compound  space group  case  method  computed bandgap [eV]  measured
tetragonal GaBP2  P-4m2, #115  -  revPBE+D3(BJ)  0.37  -
orthorhombic NbAg3Se4  Imm2, #44  -  PBE  0.00  -
trigonal Al2GaB3As6  P3m1, #156  -  r2SCAN  0.42  -
pyrite-type CoTe2  -  -  PBEsol  0.00  CoTe2 (Pnnm): band gap = 0 eV (a metal, no gap)
monoclinic W2CdMgO8  P2, #3  uniaxially strained by +3.6% along [001]  r2SCAN  3.45  -
orthorhombic In3PAsSb  Imm2, #44  (100) plane strained biaxially by +1.5%  WC  0.00  -
rhombohedral AlYO3  R32, #155  -  HSEsol  5.70  -
trigonal CdPbI4  P3m1, #156  (0001) plane strained biaxially by +1.2%  PBE+D3(BJ)  1.95  -